Relaxed structures from a DFT study of Re on Nb's site in Nb2O5 (C2/c)

They can include metastable forms and reference structures, such as a clean host or a free molecule. Learned potentials proposed many of the starting structures, and made any amorphous part.

A periodic cell (Nb47O120Re, charge +2), relaxed in r2SCAN with forces of up to 0.11 eV/Å left:
168
Lattice="-12.7944 0 -0.0595 -3.5454 7.3394 -10.813 -3.5454 -7.3394 -10.813" pbc="T T T"
O -17.53 -0.238 -20.863
O -7.315 0.535 -20.243
O -10.219 -0.36 -19.644
O -12.75 0.284 -19.155
O -15.624 -0.27 -18.787
O -18.154 0.399 -18.353
O -11.729 -2.077 -18.252
Nb -9.932 -1.192 -17.57
Nb -6.371 -1.198 -17.563
O -8.143 -0.452 -17.596
Nb -16.305 1.262 -17.61
Nb -12.747 1.267 -17.621
O -14.538 2.003 -17.633
O -17.357 -2.075 -16.97
O -17.356 2.798 -16.986
O -10.957 0.364 -16.939
O -13.489 -0.27 -16.474
O -7.093 -2.725 -16.416
O -7.088 2.162 -16.432
O -16.325 0.277 -16.088
O -9.932 2.735 -16.059
O -9.923 -2.164 -16.034
O -12.454 -2.792 -15.555
O -12.45 2.084 -15.575
O -6.05 -0.353 -15.544
O -8.874 -4.432 -14.868
Nb -10.662 -3.711 -14.878
Nb -7.087 -3.714 -14.876
O -15.26 -1.982 -14.911
Nb -17.052 -1.27 -14.915
Nb -13.481 -1.241 -14.937
O -8.866 0.46 -14.887
Nb -10.647 1.191 -14.888
Nb -7.079 1.185 -14.889
O -15.26 2.897 -14.933
Nb -17.042 3.624 -14.928
Nb -13.471 3.616 -14.934
O -5.276 -2.812 -14.202
O -11.672 -0.354 -14.235
O -5.279 2.09 -14.22
O -11.698 4.553 -14.238
O -14.192 0.295 -13.764
O -14.244 5.184 -13.797
O -14.212 -4.633 -13.691
O -7.794 -2.166 -13.714
O -7.805 2.727 -13.73
O -17.046 -5.175 -13.382
O -17.042 -0.275 -13.389
O -10.659 2.189 -13.361
O -17.044 4.613 -13.397
O -10.658 -2.715 -13.347
O -13.176 -2.058 -12.883
O -13.182 2.831 -12.872
O -6.775 -4.536 -12.826
O -6.766 0.365 -12.845
O -6.777 5.251 -12.847
Nb -14.217 6.127 -12.266
Nb -11.378 -6.084 -12.189
Nb -7.799 -6.081 -12.196
O -9.595 -5.362 -12.164
Nb -14.142 -3.556 -12.22
Nb -4.962 -3.633 -12.166
O -15.965 -2.935 -12.185
Nb -7.772 -1.174 -12.186
Nb -11.337 -1.146 -12.204
O -9.566 -0.44 -12.181
Nb -14.193 1.276 -12.227
Nb -4.968 1.274 -12.166
O -15.976 2 -12.225
Nb -11.381 3.73 -12.196
Nb -7.802 3.708 -12.195
O -9.592 4.442 -12.188
Nb -4.978 6.151 -12.173
O -12.385 0.371 -11.555
O -12.436 -4.547 -11.528
O -5.989 -2.096 -11.511
O -5.993 2.814 -11.518
O -12.422 5.29 -11.511
O -14.908 -0.279 -11.065
O -8.517 -2.723 -11.024
O -8.515 2.175 -11.023
O -14.909 4.66 -11.029
O -8.509 7.061 -11.016
O -14.92 -5.221 -10.905
O -11.383 -2.167 -10.674
O -11.372 2.742 -10.668
O -11.427 -7.066 -10.642
O -4.917 -4.641 -10.635
O -4.962 0.283 -10.635
O -4.962 5.183 -10.628
O -13.906 -2.83 -10.171
O -13.886 2.094 -10.179
O -7.469 -5.25 -10.12
O -7.483 -0.358 -10.14
O -7.478 4.532 -10.145
Nb -5.742 -6.113 -9.485
O -10.3 -4.435 -9.498
Nb -12.071 -3.684 -9.517
Nb -8.52 -3.674 -9.478
O -3.897 -1.987 -9.462
Nb -14.915 -1.247 -9.525
Nb -5.682 -1.25 -9.464
O -10.297 0.467 -9.501
Nb -12.082 1.186 -9.501
Nb -8.506 1.189 -9.491
O -3.89 2.907 -9.469
Nb -14.902 3.628 -9.515
Nb -5.679 3.626 -9.469
O -10.267 5.324 -9.461
Nb -12.016 6.039 -9.487
Nb -8.471 6.072 -9.486
Re -14.896 -6.133 -9.426
O -13.161 -5.276 -8.882
O -13.104 -0.362 -8.854
O -13.103 4.548 -8.852
O -6.706 -2.803 -8.818
O -6.704 2.091 -8.814
O -2.789 -4.667 -8.309
O -9.232 -2.159 -8.327
O -2.832 0.283 -8.3
O -9.224 2.726 -8.317
O -2.831 5.181 -8.293
O -12.085 -2.732 -7.971
O -12.078 2.176 -7.971
O -5.661 -5.17 -7.945
O -5.678 -0.274 -7.926
O -5.674 4.617 -7.936
O -14.603 -2.095 -7.478
O -14.597 2.818 -7.48
O -8.177 -4.525 -7.449
O -8.2 0.367 -7.44
Nb -6.406 -3.604 -6.766
O -4.596 -2.913 -6.795
Nb -12.797 -1.168 -6.806
Nb -9.227 -1.161 -6.788
O -11.011 -0.448 -6.802
Nb -6.399 1.274 -6.765
Nb -2.827 1.276 -6.766
O -4.611 1.997 -6.763
Nb -12.789 3.711 -6.796
Nb -9.217 3.718 -6.789
O -11.005 4.442 -6.798
Nb -2.816 -3.61 -6.732
O -13.82 0.365 -6.156
O -7.417 -2.072 -6.117
O -7.421 2.814 -6.107
O -9.934 -2.724 -5.644
O -3.547 -0.277 -5.606
O -9.948 2.187 -5.61
O -12.794 -2.17 -5.284
O -12.79 2.729 -5.264
O -6.398 0.289 -5.229
O -2.521 -2.82 -4.756
O -8.92 -0.351 -4.744
O -2.52 2.087 -4.718
O -5.33 -1.985 -4.08
Nb -7.113 -1.251 -4.071
Nb -3.542 -1.261 -4.075
O -11.726 0.457 -4.101
Nb -13.511 1.181 -4.105
Nb -9.944 1.19 -4.087
O -1.744 -0.364 -3.407
O -8.143 2.089 -3.397
O -4.27 0.28 -2.914
O -7.116 -0.278 -2.523
O -9.648 0.355 -2.026
O -12.445 -0.448 -1.396
O -2.446 0.363 -0.703

A periodic cell (Nb47O120Re, atomic moments summing to 1.9 μB), relaxed in r2SCAN with forces of up to 0.18 eV/Å left:
168
Lattice="-12.7944 0 -0.0595 -3.5454 7.3394 -10.813 -3.5454 -7.3394 -10.813" pbc="T T T"
O -17.457 -0.322 -20.955
O -7.393 0.525 -20.283
O -10.249 -0.375 -19.631
O -12.775 0.28 -19.132
O -15.628 -0.27 -18.768
O -11.752 -2.086 -18.255
O -18.145 0.375 -18.345
Nb -9.95 -1.181 -17.592
Nb -6.38 -1.184 -17.589
O -8.158 -0.451 -17.593
Nb -16.317 1.27 -17.608
Nb -12.76 1.265 -17.598
O -14.549 2.005 -17.604
O -17.368 -2.073 -16.978
O -17.364 2.799 -16.975
O -10.969 0.362 -16.928
O -7.092 -2.72 -16.421
O -13.492 -0.278 -16.435
O -7.092 2.164 -16.427
O -9.941 -2.168 -16.059
O -16.338 0.28 -16.085
O -9.939 2.721 -16.05
O -12.463 -2.811 -15.562
O -12.464 2.091 -15.551
O -6.065 -0.355 -15.548
O -8.873 -4.437 -14.892
Nb -10.66 -3.713 -14.893
Nb -7.089 -3.712 -14.888
O -15.278 -1.993 -14.917
Nb -17.063 -1.269 -14.924
Nb -13.489 -1.273 -14.907
O -8.878 0.458 -14.886
Nb -10.665 1.189 -14.879
Nb -7.092 1.181 -14.887
O -15.273 2.901 -14.913
Nb -17.058 3.625 -14.923
Nb -13.489 3.638 -14.899
O -5.286 -2.807 -14.217
O -11.687 -0.361 -14.236
O -5.288 2.084 -14.217
O -11.685 4.536 -14.23
O -14.2 -4.631 -13.734
O -7.807 -2.169 -13.724
O -14.207 0.273 -13.747
O -7.81 2.723 -13.722
O -14.208 5.175 -13.724
O -17.05 -5.17 -13.391
O -10.652 -2.723 -13.361
O -17.052 -0.279 -13.392
O -17.055 4.609 -13.39
O -10.659 2.176 -13.347
O -13.18 -2.101 -12.859
O -13.177 2.811 -12.857
O -6.778 -4.531 -12.845
O -6.779 0.359 -12.843
O -6.781 5.249 -12.842
Nb -11.365 -6.077 -12.195
Nb -7.794 -6.072 -12.183
O -9.58 -5.348 -12.191
Nb -14.189 -3.65 -12.19
Nb -4.978 -3.63 -12.163
O -15.975 -2.928 -12.195
Nb -11.377 -1.182 -12.201
Nb -7.802 -1.184 -12.188
O -9.59 -0.459 -12.192
Nb -14.2 1.265 -12.218
Nb -4.979 1.266 -12.168
O -15.985 1.99 -12.222
Nb -11.382 3.726 -12.183
Nb -7.805 3.71 -12.188
O -9.591 4.439 -12.185
Nb -14.215 6.182 -12.198
Nb -4.982 6.154 -12.166
O -12.381 -4.532 -11.537
O -5.996 -2.08 -11.516
O -12.395 0.362 -11.545
O -6.001 2.807 -11.517
O -12.408 5.268 -11.526
O -14.916 -0.281 -11.056
O -14.879 -5.219 -10.998
O -8.515 -2.728 -11.027
O -8.522 2.164 -11.025
O -14.925 4.626 -11.043
O -8.518 7.062 -11.021
O -11.364 -7.056 -10.658
O -11.364 -2.165 -10.661
O -11.37 2.731 -10.657
O -4.965 -4.612 -10.636
O -4.967 0.279 -10.636
O -4.971 5.172 -10.63
O -13.884 -2.812 -10.157
O -13.889 2.081 -10.173
O -7.476 -5.254 -10.145
O -7.49 -0.363 -10.144
O -7.496 4.527 -10.143
Nb -5.644 -6.182 -9.471
O -10.285 -4.44 -9.493
Nb -12.062 -3.7 -9.5
Nb -8.496 -3.722 -9.497
O -3.9 -1.995 -9.463
Nb -14.909 -1.267 -9.523
Nb -5.686 -1.266 -9.471
O -10.3 0.454 -9.496
Nb -12.085 1.178 -9.499
Nb -8.513 1.178 -9.492
O -3.905 2.9 -9.469
Nb -14.912 3.621 -9.524
Nb -5.692 3.627 -9.47
O -10.309 5.371 -9.489
Nb -12.103 6.088 -9.496
Nb -8.514 6.076 -9.489
Re -14.85 -6.106 -9.427
O -13.082 -5.26 -8.871
O -6.706 -2.807 -8.82
O -13.106 -0.364 -8.848
O -6.712 2.084 -8.821
O -13.118 4.537 -8.847
O -2.817 -4.644 -8.315
O -9.225 -2.175 -8.325
O -2.833 0.274 -8.299
O -9.234 2.722 -8.329
O -2.85 5.167 -8.299
O -12.07 -2.726 -7.957
O -12.08 2.171 -7.968
O -5.676 -5.169 -7.939
O -5.679 -0.276 -7.94
O -5.682 4.609 -7.933
O -14.599 -2.094 -7.476
O -14.603 2.809 -7.477
O -8.202 -4.535 -7.442
O -8.202 0.359 -7.446
Nb -6.393 -3.643 -6.779
Nb -2.824 -3.626 -6.762
O -4.605 -2.908 -6.781
Nb -12.791 -1.181 -6.802
Nb -9.217 -1.188 -6.796
O -11.006 -0.459 -6.798
Nb -6.401 1.264 -6.775
Nb -2.828 1.266 -6.768
O -4.614 1.99 -6.77
Nb -12.799 3.714 -6.807
Nb -9.227 3.709 -6.795
O -11.013 4.437 -6.798
O -13.82 0.36 -6.156
O -7.418 -2.092 -6.124
O -7.423 2.807 -6.124
O -9.946 -2.721 -5.621
O -3.549 -0.28 -5.606
O -9.946 2.168 -5.63
O -12.793 -2.172 -5.272
O -12.797 2.728 -5.274
O -6.393 0.277 -5.242
O -2.523 -2.816 -4.741
O -8.914 -0.362 -4.747
O -2.521 2.084 -4.723
O -5.328 -1.994 -4.077
Nb -7.115 -1.268 -4.081
Nb -3.545 -1.265 -4.074
O -11.727 0.454 -4.109
Nb -13.512 1.179 -4.108
Nb -9.94 1.183 -4.096
O -1.742 -0.366 -3.403
O -8.132 2.084 -3.427
O -4.258 0.273 -2.903
O -7.104 -0.28 -2.546
O -9.629 0.366 -2.044
O -12.454 -0.448 -1.423
O -2.45 0.36 -0.702

A periodic cell (Nb47O120Re, charge -2), relaxed in r2SCAN:
168
Lattice="-12.7944 0 -0.0595 -3.5454 7.3394 -10.813 -3.5454 -7.3394 -10.813" pbc="T T T"
O -17.415 -0.359 -20.968
O -7.414 0.583 -20.27
O -10.275 -0.393 -19.612
O -12.789 0.281 -19.118
O -15.635 -0.267 -18.765
O -11.76 -2.094 -18.25
O -18.131 0.374 -18.321
Nb -9.959 -1.168 -17.604
Nb -6.389 -1.169 -17.599
O -8.174 -0.438 -17.61
Nb -16.323 1.281 -17.608
Nb -12.767 1.264 -17.583
O -14.556 2.008 -17.588
O -17.363 -2.068 -16.981
O -17.366 2.802 -16.957
O -10.98 0.365 -16.925
O -7.081 -2.714 -16.421
O -13.493 -0.281 -16.408
O -7.105 2.167 -16.414
O -9.949 -2.17 -16.068
O -16.34 0.286 -16.078
O -9.946 2.716 -16.036
O -12.468 -2.822 -15.561
O -6.073 -0.355 -15.547
O -12.475 2.102 -15.531
O -8.867 -4.436 -14.898
Nb -10.655 -3.71 -14.898
Nb -7.085 -3.706 -14.888
O -15.286 -1.997 -14.916
Nb -17.064 -1.262 -14.932
Nb -13.49 -1.292 -14.882
O -8.887 0.456 -14.88
Nb -10.676 1.199 -14.872
Nb -7.103 1.179 -14.881
O -15.281 2.907 -14.891
Nb -17.067 3.627 -14.914
Nb -13.502 3.66 -14.867
O -5.286 -2.805 -14.219
O -11.694 -0.361 -14.235
O -5.293 2.081 -14.21
O -11.675 4.525 -14.218
O -14.174 -4.625 -13.769
O -7.809 -2.169 -13.723
O -14.218 0.266 -13.733
O -7.812 2.727 -13.716
O -14.181 5.17 -13.675
O -17.048 -5.172 -13.388
O -10.642 -2.73 -13.36
O -17.059 -0.285 -13.39
O -17.066 4.609 -13.374
O -10.655 2.163 -13.328
O -13.174 -2.107 -12.85
O -6.776 -4.529 -12.845
O -6.788 0.355 -12.834
O -13.176 2.8 -12.839
O -6.791 5.257 -12.831
Nb -11.37 -6.072 -12.192
Nb -7.804 -6.067 -12.175
O -9.577 -5.343 -12.197
Nb -4.985 -3.63 -12.161
O -15.975 -2.934 -12.193
Nb -11.411 -1.205 -12.197
Nb -7.828 -1.189 -12.18
O -9.605 -0.47 -12.197
Nb -14.206 1.254 -12.204
Nb -4.988 1.256 -12.166
O -15.994 1.983 -12.215
Nb -11.385 3.723 -12.172
Nb -7.808 3.711 -12.177
O -9.591 4.437 -12.178
Nb -4.987 6.158 -12.162
Nb -14.217 -3.705 -12.147
Nb -14.221 6.22 -12.146
O -12.351 -4.517 -11.531
O -5.998 -2.082 -11.51
O -12.399 0.362 -11.534
O -6.001 2.804 -11.517
O -12.394 5.257 -11.528
O -14.811 -5.212 -10.996
O -8.523 -2.723 -11.023
O -14.919 -0.28 -11.04
O -8.524 2.156 -11.027
O -14.93 4.625 -11.029
O -8.52 7.069 -11.016
O -11.349 -7.049 -10.66
O -4.972 -4.61 -10.636
O -11.369 -2.157 -10.646
O -4.972 0.274 -10.631
O -11.366 2.728 -10.642
O -4.974 5.173 -10.623
O -13.892 2.077 -10.163
O -7.49 -5.241 -10.15
O -13.884 -2.805 -10.147
O -7.494 -0.365 -10.141
O -7.498 4.522 -10.142
Nb -5.658 -6.191 -9.482
O -10.283 -4.439 -9.485
Nb -12.072 -3.708 -9.485
Nb -8.507 -3.726 -9.486
O -3.904 -2.004 -9.463
Nb -14.908 -1.278 -9.507
Nb -5.687 -1.278 -9.469
O -10.3 0.451 -9.488
Nb -12.085 1.175 -9.493
Nb -8.513 1.175 -9.487
O -3.911 2.9 -9.465
Nb -14.913 3.617 -9.514
Nb -5.696 3.631 -9.468
O -10.312 5.382 -9.493
Nb -12.131 6.098 -9.498
Nb -8.526 6.077 -9.481
Re -14.865 -6.102 -9.388
O -13.082 -5.246 -8.863
O -6.717 -2.802 -8.815
O -13.103 -0.365 -8.845
O -6.713 2.079 -8.822
O -13.123 4.517 -8.833
O -2.796 -4.632 -8.289
O -9.233 -2.161 -8.319
O -2.838 0.283 -8.298
O -9.236 2.73 -8.343
O -2.853 5.17 -8.303
O -12.084 2.165 -7.96
O -5.712 -5.174 -7.927
O -12.068 -2.73 -7.931
O -5.68 -0.278 -7.94
O -5.682 4.601 -7.927
O -14.598 -2.069 -7.478
O -14.613 2.81 -7.466
O -8.235 -4.528 -7.439
O -8.203 0.364 -7.446
Nb -6.389 -3.663 -6.786
O -4.632 -2.905 -6.792
Nb -12.787 -1.193 -6.797
Nb -9.213 -1.191 -6.779
O -11.009 -0.457 -6.787
Nb -6.402 1.26 -6.775
Nb -2.828 1.258 -6.76
O -4.614 1.989 -6.769
Nb -12.805 3.721 -6.808
Nb -9.235 3.697 -6.794
O -11.016 4.436 -6.795
Nb -2.832 -3.617 -6.748
O -7.435 -2.091 -6.117
O -13.825 0.359 -6.149
O -7.422 2.805 -6.131
O -9.943 2.15 -5.66
O -9.963 -2.708 -5.599
O -3.558 -0.281 -5.603
O -12.797 -2.166 -5.251
O -12.806 2.725 -5.273
O -6.385 0.279 -5.242
O -2.523 -2.805 -4.713
O -8.909 -0.351 -4.732
O -2.527 2.083 -4.716
O -5.336 -1.988 -4.076
Nb -7.135 -1.264 -4.082
Nb -3.559 -1.262 -4.063
O -11.731 0.448 -4.108
Nb -13.512 1.177 -4.108
Nb -9.955 1.214 -4.082
O -1.746 -0.362 -3.394
O -8.115 2.08 -3.439
O -4.26 0.277 -2.898
O -7.103 -0.284 -2.542
O -9.626 0.376 -2.038
O -12.465 -0.435 -1.423
O -2.46 0.36 -0.696

A periodic cell (Nb47O120Re, charge -3, atomic moments summing to 1 μB), relaxed in r2SCAN with forces of up to 0.11 eV/Å left:
168
Lattice="-12.7944 0 -0.0595 -3.5454 7.3394 -10.813 -3.5454 -7.3394 -10.813" pbc="T T T"
O -17.415 -0.364 -20.981
O -7.372 0.544 -20.264
O -10.24 -0.364 -19.633
O -12.794 0.263 -19.106
O -15.667 -0.291 -18.798
O -11.756 -2.09 -18.26
O -18.237 0.281 -18.211
Nb -16.485 1.283 -17.778
Nb -6.473 -1.282 -17.572
Nb -9.997 -1.156 -17.596
O -8.205 -0.451 -17.594
Nb -12.86 1.264 -17.56
O -14.612 1.935 -17.587
O -17.407 -2.111 -16.979
O -17.381 2.82 -16.971
O -10.983 0.363 -16.91
O -7.139 -2.775 -16.417
O -13.489 -0.3 -16.392
O -7.114 2.176 -16.416
O -9.953 -2.177 -16.071
O -16.398 0.278 -16.132
O -9.949 2.717 -16.037
O -12.465 -2.835 -15.565
O -12.482 2.095 -15.552
O -6.136 -0.387 -15.537
Nb -17.032 -1.168 -15.004
O -8.848 -4.442 -14.867
Nb -10.627 -3.719 -14.9
O -15.299 -2.023 -14.932
Nb -13.51 -1.334 -14.864
O -8.902 0.46 -14.884
Nb -10.688 1.179 -14.886
Nb -7.109 1.17 -14.892
O -15.277 2.908 -14.888
Nb -17.062 3.609 -14.935
Nb -13.499 3.656 -14.873
Nb -7.045 -3.716 -14.837
O -5.295 -2.788 -14.22
O -11.7 -0.37 -14.236
O -5.311 2.08 -14.228
O -11.682 4.527 -14.227
O -14.184 -4.639 -13.741
O -7.827 -2.167 -13.715
O -14.226 0.25 -13.738
O -7.825 2.728 -13.716
O -14.186 5.186 -13.701
O -17.037 -5.151 -13.401
O -10.634 -2.736 -13.367
O -17.076 -0.267 -13.405
O -17.066 4.601 -13.395
O -10.671 2.162 -13.344
O -13.169 -2.118 -12.858
O -13.179 2.801 -12.855
O -6.767 -4.53 -12.839
O -6.804 0.363 -12.837
O -6.782 5.256 -12.842
Nb -11.356 -6.063 -12.192
Nb -7.785 -6.067 -12.173
O -9.559 -5.345 -12.194
Nb -4.952 -3.574 -12.192
O -15.969 -2.881 -12.201
Nb -11.445 -1.204 -12.234
Nb -7.848 -1.177 -12.183
O -9.625 -0.475 -12.216
Nb -14.217 1.254 -12.216
Nb -4.995 1.25 -12.178
O -16.004 1.982 -12.22
Nb -11.381 3.708 -12.19
Nb -7.805 3.708 -12.181
O -9.595 4.431 -12.185
Nb -4.978 6.142 -12.18
Nb -14.211 6.213 -12.164
Nb -14.248 -3.788 -12.092
O -12.307 -4.502 -11.553
O -6.003 -2.069 -11.514
O -12.405 0.361 -11.54
O -6.013 2.806 -11.524
O -12.401 5.253 -11.536
O -14.926 4.613 -11.059
O -14.835 -5.184 -10.982
O -8.516 -2.726 -11.015
O -14.922 -0.276 -11.043
O -8.529 2.164 -11.021
O -8.515 7.066 -11.03
O -11.342 -7.059 -10.666
O -4.963 -4.602 -10.67
O -11.332 -2.132 -10.651
O -4.982 0.279 -10.629
O -11.372 2.728 -10.65
O -4.967 5.171 -10.635
O -7.476 -5.256 -10.16
O -13.855 -2.791 -10.154
O -13.891 2.07 -10.177
O -7.502 -0.367 -10.143
O -7.495 4.542 -10.139
Nb -5.578 -6.184 -9.506
O -10.254 -4.453 -9.474
Nb -8.465 -3.739 -9.488
Nb -11.992 -3.639 -9.507
O -3.9 -1.998 -9.463
Nb -14.9 -1.28 -9.513
Nb -5.684 -1.27 -9.48
O -10.301 0.455 -9.49
Nb -12.086 1.173 -9.502
Nb -8.513 1.175 -9.485
O -3.92 2.895 -9.484
Nb -14.923 3.609 -9.539
Nb -5.706 3.635 -9.469
O -10.297 5.366 -9.501
Nb -12.11 6.064 -9.526
Nb -8.517 6.108 -9.475
Re -14.769 -6.134 -9.276
O -13.006 -5.2 -8.96
O -13.126 4.511 -8.852
O -6.719 -2.809 -8.818
O -13.11 -0.36 -8.841
O -6.721 2.081 -8.821
O -2.767 -4.617 -8.259
O -9.237 -2.169 -8.323
O -2.839 0.278 -8.299
O -9.238 2.723 -8.327
O -2.877 5.14 -8.331
O -5.674 -5.161 -7.957
O -12.085 2.163 -7.968
O -12.059 -2.706 -7.929
O -5.684 -0.278 -7.946
O -5.686 4.602 -7.932
O -14.597 -2.062 -7.467
O -14.61 2.802 -7.483
O -8.232 -4.547 -7.433
O -8.2 0.359 -7.447
Nb -6.421 -3.687 -6.792
O -4.649 -2.897 -6.789
Nb -12.788 -1.181 -6.792
Nb -9.214 -1.196 -6.789
O -11.002 -0.454 -6.78
Nb -6.404 1.261 -6.782
Nb -2.828 1.26 -6.765
O -4.615 1.982 -6.775
Nb -12.81 3.715 -6.816
Nb -9.237 3.704 -6.788
O -11.021 4.438 -6.804
Nb -2.861 -3.584 -6.741
O -7.43 -2.105 -6.124
O -13.824 0.366 -6.148
O -7.42 2.804 -6.13
O -9.96 -2.717 -5.61
O -3.553 -0.286 -5.609
O -9.943 2.158 -5.646
O -12.801 -2.165 -5.254
O -12.794 2.714 -5.284
O -6.388 0.273 -5.248
O -2.529 -2.806 -4.732
O -8.905 -0.356 -4.736
O -2.517 2.076 -4.718
O -5.328 -1.987 -4.078
Nb -7.124 -1.266 -4.084
Nb -3.55 -1.255 -4.063
O -11.716 0.45 -4.107
Nb -13.498 1.182 -4.109
Nb -9.936 1.206 -4.082
O -1.739 -0.361 -3.399
O -8.111 2.077 -3.438
O -4.245 0.282 -2.904
O -7.088 -0.284 -2.55
O -9.608 0.373 -2.04
O -12.454 -0.444 -1.427
O -2.436 0.357 -0.694

A periodic cell (Nb47O120Re, charge -1, atomic moments summing to 2.9 μB), relaxed in r2SCAN with forces of up to 0.11 eV/Å left:
168
Lattice="-12.7944 0 -0.0595 -3.5454 7.3394 -10.813 -3.5454 -7.3394 -10.813" pbc="T T T"
O -17.43 -0.363 -20.995
O -7.411 0.506 -20.297
O -10.249 -0.378 -19.632
O -12.781 0.27 -19.119
O -15.643 -0.279 -18.765
O -11.753 -2.091 -18.26
O -18.157 0.372 -18.295
Nb -9.955 -1.18 -17.6
Nb -6.387 -1.194 -17.58
O -8.167 -0.456 -17.596
Nb -12.767 1.246 -17.579
Nb -16.327 1.269 -17.596
O -14.555 1.991 -17.589
O -17.369 -2.08 -16.971
O -17.367 2.806 -16.965
O -10.969 0.358 -16.926
O -7.096 -2.729 -16.418
O -13.483 -0.287 -16.4
O -7.1 2.16 -16.419
O -9.944 -2.179 -16.068
O -16.342 0.279 -16.07
O -9.938 2.711 -16.042
O -12.467 -2.831 -15.564
O -6.071 -0.364 -15.539
O -12.462 2.092 -15.539
O -8.874 -4.454 -14.903
Nb -10.662 -3.719 -14.898
Nb -7.097 -3.722 -14.881
O -15.287 -2.006 -14.925
Nb -17.067 -1.275 -14.919
Nb -13.494 -1.307 -14.871
O -8.881 0.453 -14.882
Nb -10.674 1.179 -14.867
Nb -7.099 1.177 -14.883
O -15.279 2.902 -14.9
Nb -17.064 3.624 -14.917
Nb -13.494 3.643 -14.882
O -5.294 -2.816 -14.218
O -11.691 -0.372 -14.234
O -5.293 2.08 -14.211
O -11.676 4.521 -14.224
O -14.19 -4.628 -13.763
O -7.817 -2.179 -13.724
O -14.218 0.261 -13.732
O -7.812 2.728 -13.722
O -14.186 5.167 -13.703
O -17.052 -5.172 -13.39
O -10.643 -2.75 -13.359
O -17.066 -0.288 -13.386
O -17.061 4.603 -13.378
O -10.653 2.159 -13.333
O -13.175 -2.122 -12.855
O -6.781 -4.535 -12.849
O -6.797 0.356 -12.835
O -13.178 2.799 -12.847
O -6.784 5.253 -12.834
Nb -11.369 -6.074 -12.196
Nb -7.8 -6.07 -12.178
O -9.578 -5.348 -12.2
Nb -4.977 -3.616 -12.166
O -15.998 -2.894 -12.23
Nb -11.443 -1.227 -12.2
Nb -7.843 -1.186 -12.19
O -9.625 -0.494 -12.211
Nb -14.209 1.256 -12.207
Nb -4.992 1.255 -12.167
O -15.998 1.979 -12.215
Nb -11.384 3.716 -12.177
Nb -7.809 3.708 -12.183
O -9.592 4.435 -12.18
Nb -14.214 6.199 -12.175
Nb -4.983 6.151 -12.166
Nb -14.258 -3.76 -12.134
O -12.355 -4.531 -11.535
O -6.012 -2.086 -11.515
O -12.406 0.352 -11.531
O -6.005 2.805 -11.517
O -12.401 5.252 -11.531
O -14.886 -5.187 -11.042
O -8.527 -2.732 -11.019
O -14.924 -0.283 -11.041
O -8.526 2.157 -11.03
O -14.931 4.615 -11.047
O -8.52 7.062 -11.021
O -11.35 -7.056 -10.662
O -4.969 -4.61 -10.64
O -11.365 -2.169 -10.636
O -4.978 0.274 -10.631
O -11.371 2.724 -10.647
O -4.972 5.171 -10.628
O -7.487 -5.254 -10.152
O -13.887 -2.814 -10.155
O -13.896 2.079 -10.164
O -7.503 -0.369 -10.146
O -7.498 4.527 -10.141
Nb -5.627 -6.192 -9.487
O -10.288 -4.448 -9.477
Nb -12.064 -3.706 -9.494
Nb -8.497 -3.734 -9.491
O -3.908 -1.998 -9.465
Nb -14.911 -1.28 -9.514
Nb -5.696 -1.279 -9.478
O -10.303 0.45 -9.489
Nb -12.088 1.171 -9.498
Nb -8.517 1.174 -9.492
O -3.909 2.901 -9.465
Nb -14.913 3.622 -9.522
Nb -5.696 3.624 -9.47
O -10.315 5.373 -9.5
Nb -12.126 6.099 -9.504
Nb -8.527 6.074 -9.488
Re -14.845 -6.126 -9.373
O -13.082 -5.262 -8.858
O -6.714 -2.816 -8.819
O -13.11 -0.369 -8.843
O -6.715 2.076 -8.826
O -13.117 4.524 -8.842
O -2.821 -4.612 -8.307
O -9.232 -2.176 -8.32
O -2.839 0.277 -8.299
O -9.237 2.729 -8.342
O -2.845 5.176 -8.305
O -12.09 2.16 -7.963
O -5.68 -5.175 -7.943
O -12.081 -2.737 -7.945
O -5.689 -0.284 -7.947
O -5.682 4.598 -7.931
O -14.604 -2.077 -7.47
O -14.613 2.81 -7.47
O -8.213 -4.548 -7.436
O -8.208 0.359 -7.448
Nb -6.395 -3.669 -6.78
Nb -2.834 -3.625 -6.761
O -4.621 -2.909 -6.772
Nb -12.795 -1.187 -6.797
Nb -9.215 -1.196 -6.788
O -11.01 -0.468 -6.792
Nb -6.404 1.254 -6.778
Nb -2.831 1.26 -6.765
O -4.618 1.984 -6.774
Nb -12.803 3.712 -6.81
Nb -9.23 3.701 -6.799
O -11.016 4.43 -6.801
O -13.826 0.359 -6.15
O -7.426 -2.105 -6.124
O -7.426 2.799 -6.136
O -9.945 2.15 -5.653
O -9.956 -2.72 -5.609
O -3.557 -0.281 -5.602
O -12.799 -2.167 -5.256
O -12.804 2.722 -5.275
O -6.391 0.269 -5.245
O -2.525 -2.813 -4.723
O -8.912 -0.363 -4.738
O -2.526 2.078 -4.717
O -5.33 -1.993 -4.072
Nb -7.126 -1.271 -4.079
Nb -3.552 -1.265 -4.067
O -11.73 0.45 -4.107
Nb -13.514 1.178 -4.107
Nb -9.948 1.195 -4.095
O -1.742 -0.367 -3.396
O -8.125 2.071 -3.437
O -4.256 0.274 -2.9
O -7.101 -0.29 -2.544
O -9.625 0.367 -2.047
O -12.456 -0.448 -1.427
O -2.45 0.358 -0.697
